r²SCAN+rVV10 gives CdIn3AsSe4 [C2221, no. 20] a ΔEf of -0.63 eV atom⁻¹.
r2SCAN predicts that CdZn7Se8 [F-43m, no. 216] has a ΔEf of -0.83 eV atom⁻¹.
r²SCAN+rVV10 predicts that Be9Sb2SiTe8 [P-4m2, no. 115] has a ΔEf of -0.36 eV atom⁻¹.
r2SCAN gives LaPa7O19 [R3m, no. 160] a ΔEf of -3.86 eV atom⁻¹.
r2SCAN predicts that TcOsGa2AlGe [C2, no. 5] has a ΔEf of -0.31 eV atom⁻¹.
r2SCAN gives orthorhombic LaCrO3 a ΔEf of -3.19 eV atom⁻¹. Experiment gives it a formation enthalpy of -1536 kJ/mol, or -3.184 eV/atom (298.15 K, from solid-state cell emf measured at 875-1175 K).
r2SCAN gives La2MgPd [P4/mmm, no. 123] a ΔEf of -0.43 eV atom⁻¹.
HSE06+D3 predicts that Zn5Te4Se [P3m1, no. 156] has a ΔEf of -0.57 eV atom⁻¹.
r²SCANh gives ZnAs2 [Pna21] a ΔEf of -0.24 eV atom⁻¹. When ZnAs2 (P21/c) is measured, the formation enthalpy is -73.61 kJ/mol (emf of a molten-salt cell).
PBEsol gives SrCaGe3 [Pnma, no. 62] a ΔEf of -0.51 eV atom⁻¹.
r2SCAN predicts that ZrPdPt2 [Cmcm, no. 63] has a ΔEf of -1.04 eV atom⁻¹.
r²SCAN+rVV10 gives LiGaGeSi4As2 [P3m1, no. 156] a ΔEf of -0.18 eV atom⁻¹.
HSE06 predicts that Ra3Ti2SnO9 [P-3m1] has a ΔEf of -2.76 eV atom⁻¹.
r²SCAN+rVV10 predicts that CH3NH3Na2InSi(BF4)2F6 [R3m, no. 160] has a ΔEf of -2.32 eV atom⁻¹.
HSE06+D3 predicts that SiSe2 [P-3m1, no. 164] has a ΔEf of -0.44 eV atom⁻¹. Experimentally, SiSe2 (phase not stated) has a formation enthalpy of -177.6 kJ/mol (single crystal, 298.15 K, fluorine combustion calorimetry).
r²SCAN+rVV10 predicts that HgCdGa [I4mm, no. 107] has a ΔEf of 0.11 eV atom⁻¹.